Computed values

HfSnTi2O8 (space group P2, monoclinic) | PBEsol | conduction-band effective mass 1.24 mₑ
beta-Zn2V2O7, -1.2% strain applied along the [100] axis | r2SCAN | average volume per atom 12.1 Å3/atom [lab value: unstrained Zn2V2O7 (C2/m): volume = 12.71 Å³/atom (diffraction)]